| Compound | Space group | Theory | Result | experimental value |
|---|---|---|---|---|
| orthorhombic CsCuO | No. 63 | HSE06 | unit-cell parameter a 5.872 Å; unit-cell parameter b 10.74 Å; c-axis lattice parameter 5.149 Å; ρ 4.344 g/cm³; mean nearest-neighbour (NN) spacing 2.228 Å | a = 5.899, b = 10.238, c = 5.086 Å (diffraction, on the paper's own axes) |
| tetragonal S<sub>2</sub>V<sub>3</sub> | No. 139 | r2SCAN+D3(BJ) | unit-cell parameter a 3.074 Å; c-axis lattice parameter 15.10 Å; ρ 5.048 g/cm³; mean nearest-neighbour (NN) spacing 2.392 Å; d<sub>min</sub>(S–first shell) 2.381 Å; d<sub>max</sub> from S to its first coordination shell 2.436 Å | - |